{"formula": "Er2Ir3PtSi4", "sg": "P-4m2, tetragonal", "xc": "DFT-PBE", "incompressibility [GPa]": 178}
{"formula": "Ba8PdP", "sg": "P-6m2", "xc": "DFT-r2SCAN", "density [g/cm3]": 3.66, "cohesive energy [eV/atom]": 2.79, "density of states at the Fermi level [per eV per atom]": 0.75}
{"formula": "FeCl3", "sg": "Imm2, orthorhombic", "experiment": "FeCl3 (rhombohedral): ordered moment = 4.3 μB (for Fe, neutron diffraction)", "xc": "r2SCAN+U", "largest atomic magnetic moment [Bohr magnetons]": 3.83, "magnetisation μ0M [T]": 0.00, "lowest energy among non-FM spin configurations, referenced to FM [meV per magnetic atom]": -42}
{"formula": "Cs4BaMnSe4", "sg": "I-4, tetragonal", "xc": "DFT-PBE", "ΔEf [eV/atom]": -1.11}
{"formula": "half-Heusler TaIrSn", "experiment": "optical gap = 2.4 eV (diffuse reflectance)", "xc": "DFT-HSE06", "computed electronic band gap [eV]": 1.60}
{"formula": "Os8Al9", "sg": "I4/mmm, tetragonal", "xc": "DFT-r2SCAN", "density [g/cm3]": 12.75, "ΔE vs. competing phases [meV/atom]": 34, "cohesive energy [eV/atom]": 6.19, "density of states at the Fermi level [per eV per atom]": 0.59}
{"formula": "LiMgAg3Al", "sg": "I4/mmm", "xc": "DFT-r2SCAN", "incompressibility [GPa]": 77}
{"formula": "hexagonal Na3P", "xc": "an optimally tuned hybrid (PBE-based)", "computed difference between the minimum direct gap and the fundamental gap with the optimally tuned hybrid functional [eV]": 0.00, "tuned short-range exact-exchange admixture [%]": 31.7, "spatial spread of the Wannier orbital on which the hybrid functional is tuned [Å²]": 2.91}
{"formula": "CsLiMoO4", "sg": "F-43m", "xc": "DFT-PBE", "density [g/cm3]": 3.22, "ΔE vs. competing phases [meV/atom]": -26, "cohesive energy [eV/atom]": 5.22}
{"formula": "KInTe2", "sg": "I-42d, tetragonal", "xc": "DFT-PBE", "density [g/cm3]": 3.97, "ΔE vs. competing phases [meV/atom]": 36, "cohesive energy [eV/atom]": 2.67}
{"formula": "WRu2Be", "sg": "Fm-3m, cubic", "xc": "DFT-r2SCAN", "magnetization M [μB/atom]": 0.00}
{"formula": "ThMnCuGe2", "sg": "P4/nmm", "xc": "DFT-r2SCAN", "volume [Å³ per atom]": 18.3}
{"formula": "Sr2AlAsO6", "sg": "Fm-3m, cubic", "xc": "DFT-r2SCAN", "density [g/cm3]": 5.77, "ΔE vs. competing phases [meV/atom]": 119, "cohesive energy [eV/atom]": 5.39}
{"formula": "H2Si3O5", "sg": "I-4, tetragonal", "xc": "DFT-PBE", "volume [Å³ per atom]": 25.3}
{"formula": "NH4HPCl3", "sg": "P2_1, monoclinic", "xc": "r2SCAN+D4", "volume [Å³ per atom]": 15.8}
{"formula": "AgMn(SeO3)2", "sg": "P2_1/c, monoclinic", "xc": "DFT-r2SCAN", "largest atomic magnetic moment [Bohr magnetons]": 3.32, "magnetisation μ0M [T]": 0.00, "lowest energy among non-FM spin configurations, referenced to FM [meV per magnetic atom]": -7}